DFT results

* PdAg3 [Pnnm]: DFT-PBE cell volume per atom 17 Å³ per atom
* Sn3Ge3Si2 [Fmm2]: DFT-PBEsol mean separation ⟨d⟩ between tin and its 4 closest neighbors 2.616 Å
* GeSi2 [Cm], B substituting for Si (site 8 of 8), 1 in 16: DFT-PBE (remark: doubtful: it includes the strain energy of another functional's geometry) substitution energy 0.9 eV
* trigonal AlIn₂As₃ [P3m1], (11-20) surface plane, thickness t = 6.3 Å: DFT-PBE (remark: doubtful: it includes the strain energy of another functional's geometry) surface energy γ 0.5 J/m²
* TaNbS4 [P-6m2], N substituting for S (next to 3 Ta), 1 in 16: optB88-vdW (remark: doubtful) electronic density of states near the Fermi level (within about 0.4 eV) 0.663 states/eV per atom
* Rh, (110) slab, roughly 8 angstroms thick: DFT-PBE WF 4.5 eV
* gamma-WO₃, neutral vacancy on the oxygen sublattice (V_O) (site 6 of 6), tungsten-rich, 32 atoms/cell: DFT-PBEsol (remark: doubtful: the cell isn't fully relaxed) ΔEf 1.4 eV
* monoclinic Pb₅S₄Se [C2/m], (010) surface plane, thickness t = 6.4 Å: rSCAN calculated energy band gap 0.3 eV
* rhombohedral AlGaO₃ [R-3], (0001) surface plane, thickness t = 17.9 Å: DFT-PBE E_vac − E_CBM 2.9 eV
* scheelite-type ReAgO₄, (001) surface plane, thickness t = 8.5 Å: HSE06@PBE calculated smallest valence-to-conduction band gap at the same k-point 3.842 eV
* L12 Pt₃Pd, (111) surface plane, thickness t = 6.9 Å: DFT-PBE (remark: doubtful) electronic density of states near the Fermi level (within about 0.2 eV) 2.182 states/eV per atom
* W2C [Pbcn], neutral W vacancy, 24-atom cell: DFT-PBEsol electronic density of states near the Fermi level (within about 0.4 eV) 0.444 states/eV per atom
* rhombohedral InTlF₆ [R-3]: MACE-MPA-0 (machine-learned potential) E_mix (ref. InF₃ and TlF₃, both R-3c) -4.230 meV atom⁻¹
* MnP-type PtGe [Pnma]: r2SCAN+SOC (remark: doubtful: it includes the strain energy of another functional's geometry) formation energy from the elements -0.4 eV atom⁻¹; vs experiment: formation enthalpy = -90.79 kJ/mol (direct synthesis calorimetry)
* orthorhombic GeSi₃ [Cmcm], (110) surface plane, H-capped slab of thickness 12.7 Å: DFT-PBEsol calculated smallest valence-to-conduction band gap at the same k-point 0.871 eV
* trigonal Ga₃InSe₃S [P3m1], neutral vacancy on the gallium sublattice (V_Ga) (site 3 of 3), 32-site supercell: PBE+D3(BJ) calculated width of the largest electronic gap close to EF 0.547 eV, calculated highest occupied to lowest unoccupied eigenvalue gap 0.000 eV